In the lab, AlN (wurtzite, P63mc) shows an electron affinity of 1.9 eV (298 K). When 2H-AlN(11-20) surface (d_slab = 4.7 Å) is calculated with SCAN, the electron affinity is 3.1 eV. We ran r²SCAN on trigonal Tl4V2O7(10-10) surface (space group P-3m1) (d_slab = 10.5 Å) and found that its electron affinity is 3.0 eV. When a sheet of 2H-WTe2 (space group P63/mmc) (1 layer) is calculated with DFT-LDA, the electron affinity is 3.7 eV. We ran GGA-PBEsol on a (001) film of HfO2 (about 10 Å thick) and found that its electron affinity is 3.6 eV. We ran HSE06@PBE on orthorhombic NaNO2(100) surface (space group Imm2) (d_slab = 8.9 Å) and found that its electron affinity is 2.5 eV. When 2H-CuGaO2(11-20) surface (d_slab = 4.5 Å) is calculated with PBE+D3(BJ), the electron affinity is 4.1 eV. We ran GGA-PBE on monoclinic Ga4PAs2Sb(010) surface (space group Cm) (d_slab = 6.2 Å) and found that its electron affinity is 4.7 eV. When monoclinic In2Ga3As4Sb(010) surface (space group Cm) (d_slab = 8.4 Å) is calculated with revTPSS, the electron affinity is 3.9 eV. We ran DFT-LDA on a sheet of α-MgCl2 (space group R-3m) (3 layers) and found that its electron affinity is 2.7 eV. When α-quartz GeO2(0001) surface (space group P3_121) (d_slab = 9.5 Å) is calculated with HSE06@PBE, the electron affinity is 4.2 eV. We ran GGA-PBEsol on the (110) surface of SnGe (space group F-43m) (10.8 Å film, hydrogen-capped) and found that its electron affinity is 3.9 eV. Experimentally, PbTe (Fm-3m) has an electron affinity of 4.6 eV (photoemission). When rock-salt PbTe(001) surface (d_slab = 13.1 Å) is calculated with HSE, the electron affinity is 3.4 eV. We ran GGA-PBEsol on orthorhombic InCl(001) surface (space group Cmcm) (d_slab = 11.2 Å) and found that its electron affinity is 3.5 eV. We ran HSE06@PBE on cubic Cs2SiF6(110) surface (space group Fm-3m) (d_slab = 12.5 Å) and found that its electron affinity is 1.1 eV. When orthorhombic ordered Sn0.5Si0.5O2(010) surface (space group Cmmm) (d_slab = 9.6 Å) is calculated with DFT-LDA, the electron affinity is 5.9 eV. We ran DFT-LDA on a 2D sheet of trigonal Ge2SbBiSe5 (space group P3m1) (1L) (remark: doubtful) and found that its electron affinity is 4.8 eV.